DFT results

Within DFT-r2SCAN, α-bismuth trioxide is found to have a shear modulus G of 30.4 GPa, a Young's modulus of 76.9 GPa, a Poisson's ratio of 0.26, a volumetric mass density of 9.27 g/cc, a K of 49.4 GPa and a universal elastic anisotropy index of 1.3. Experiment gives Bi2O3 (P21/c) a density of 9.371 g/cm³ (α (bismite), 298 K, X-ray density) and a bulk modulus of 85.4 GPa (alpha, monoclinic, powder, 300 K, high-pressure synchrotron XRD). Experiment gives Bi2O3 (β (tetragonal)) a Young's modulus of 90 GPa (490 nm film on fused quartz, (021) oriented, nanoindentation).